We ran DFT-HSE06 on Hf4AuGeC2 (space group P-6m2) and found that its calculated electronic band gap is 0.00 eV.

When Li3BiO4 (space group I-43m) (on the lattice of Li3NbO4) is calculated with DFT-PBEsol, the calculated lowest direct band-gap energy E$_{dir}$ is 1.532 eV.

We ran r²SCAN+D3(BJ) on ZrTeS$_4$ (space group P2/m, #10) and found that its volume is 23.7 Å^3/atom.

When TaNbN$_2$ (space group P-3m1, #164) (+0.75% biaxial strain in the (11-20) plane) is calculated with MS-B86bl, the electronic density of states near the Fermi level (within about 0.2 eV) is 0.247 states/eV per atom, the energy relative to the unstrained structure is 2.141 meV atom⁻¹ and the mean biaxial stress (tension positive) is 4.657 GPa.

When tantalum metal (space group Im-3m, #229) (+0.5% biaxial strain in the (111) plane) is calculated with DFT-HSE06, the calculated electronic band gap is 0.00 eV. Experiment gives unstrained Ta (Im-3m) a band gap of 0 eV (a metal, no gap).

When TaNiGa (space group P-62m, #189) (on the lattice of ZrNiGa) is calculated with SCAN, the electronic density of states near the Fermi level (within about 0.2 eV) is 0.830 states/eV per atom.

We ran PET-OMAD-S (machine-learned potential) on K$_2$CdSnI$_6$ (space group R3, #146) and found that its volume is 40.9 Å^3/atom.

When Zn$_2$SeO (space group P-4m2, #115) is calculated with DFT-r2SCAN, the formation energy is -1.11 eV per atom.